DFT results

Formula; Space group; System; Method; Remark; Highest-frequency Γ mode without LO–TO splitting [cm-1]; observed
Na2Cd2CTe; Pmm2, No. 25; -; PET-OMat-S (machine-learned potential); without LO-TO splitting; 572; -
GaTe; -; two-dimensional (2D) nanosheet; DFT-LDA; without LO-TO splitting; 293; -
Al3PN2; Cmc21, No. 36; -; MACE-MPA-0 (machine-learned potential); without LO-TO splitting; 625; -
greenockite (CdS); -; [0001], [1-100] shear strain component = +2.25%; GGA-PBEsol; without LO-TO splitting; 295; CdS (F-43m): highest zone-centre phonon = 246 cm⁻¹ (film, 4.1 nm, 100 K, in situ resonant Raman)
Ge3C5; P-43m, No. 215; -; GGA-PBEsol; without LO-TO splitting; 835; -
Li3Ga; Fm-3m, No. 225; -; MACE-MPA-0 (machine-learned potential); without LO-TO splitting; 364; -
Y2CoSn8; P4/mmm, No. 123; -; GGA-PBE; without LO-TO splitting; 157; -
ZnCdCo4O8; F-43m, No. 216; -; CHGNet 0.3.0 (machine-learned potential); without LO-TO splitting; 624; -